TaLiO3 (No. 221) by DFT (PBEsol) → volume per atom 12.2 A^3/atom; vs experimental value: TaLiO3 (R3c): volume = 10.56 Å³/atom (diffraction)
ordered Ge1.5Si1.5N4 (No. 146), +2.4% isotropic strain within the (10-10) plane by DFT (PBE) → unit-cell edge length c 5.934 Å, volumetric mass density 4.468 g/cc, mean nearest-neighbour (NN) spacing 1.789 Å, shortest Ge nearest-neighbour distance 1.829 Å, longest Ge bond length in the first coordination shell 1.906 Å, strain perpendicular to the (10-10) plane -1.526 %